Simulation summary

crystal, symmetry, case, method, remark, result, expt.
WSn3S4Se4, Pm, -, r²SCAN+rVV10, -, mean atomic volume 24 Å³/atom, -
AgAu5In4Sb4, P-1, +0.5% biaxial strain in the (100) plane, r2SCAN, -, a 6.844 Å; b lattice parameter 6.904 Å; c 8.276 Å; density ρ 9.975 g/cm3; mean NN distance 2.754 Å; minimum first-shell coordination distance d_min of In 2.776 Å, -
BaAl2ZrO6, P4/mmm, -, SevenNet-0 (machine-learned potential), -, bulk modulus B0 200 GPa, -
CdSnP2, P-4m2, -, r²SCAN0, -, threshold energy for strong absorption (10 per micrometer) 2.431 eV; R at 589 nm 28.95 %; 589 nm refractive index 3.303; optical extinction coefficient at a wavelength of 589 nm 0.280; 193 nm refractive index 2.140; optical extinction coefficient at a wavelength of 193 nm 2.539, "CdSnP2 (chalcopyrite, I-42d): refractive index = 3.1 (at 1600 nm)"
Ga2TeSe, P-6m2, "33% unlike-species pairs, P-6m2 ordering", HSE06+D3, -, a 3.925 Å; c 16.75 Å; density ρ 5.141 g/cm3; mean NN distance 2.507 Å, -
Lu2NBi, P4/nmm, at 4 GPa, PBEsol, -, mean atomic volume 20 Å³/atom, -
NiAs-type IrSn, -, (11-20)-plane biaxial strain: -0.75%, r2SCAN, -, a 3.980 Å; c 5.600 Å; density ρ 13.33 g/cm3; mean NN distance 2.696 Å; minimum first-shell coordination distance d_min of Ir 2.696 Å; longest Ir–X distance (X = first-shell neighbor) 2.800 Å, "unstrained IrSn (NiAs type, P63/mmc): a = 3.988, c = 5.567 Å"
OF2, Pnma, at a pressure of 4 GPa, r²SCAN+D3(BJ), doubtful, longest O–X distance (X = first-shell neighbor) 1.415 Å, -
tetragonal SrTiO3, I4/mcm, -1% biaxial strain in the (001) plane, MACE-MPA-0 (machine-learned potential), -, mean atomic volume 12 Å³/atom, unstrained SrTiO3 (I4/mcm): volume = 11.84 Å³/atom (diffraction)
FeSi2, P6/mmm, -, TM, -, mean atomic volume 13 Å³/atom, FeSi2 (P4/mmm): volume = 12.47 Å³/atom (diffraction)
SrCaBi4O8, Cm, -, RS-DDH, -, calculated smallest direct gap 4.259 eV, -
BaAg2SnSe3Te, P1, (001)-plane biaxial strain: -2%, r2SCAN, -, median optical transition energy 4.417 eV; energy relative to the unstrained structure 3.891 meV/atom; mean in-plane normal stress in the tension-positive convention -0.997 GPa, -
Ta2Ti2Cu3, P3m1, -, PBEsol, -, DOS near EF (about ±0.2 eV) 1.058 states/eV per atom, -
Fe8Pt, I4/mmm, FM ordering, SOGGA, -, net spin moment 2.4 μB/atom, -
ZrTiFe2Ir2Ga2, P-4m2, -, PBEsol, -, calculated bandgap 0.0 eV, -
MoWCoNi2Si4, C2, "100% unlike-species pairs, C2 ordering", r²SCAN+rVV10, -, mean atomic volume 14 Å³/atom, -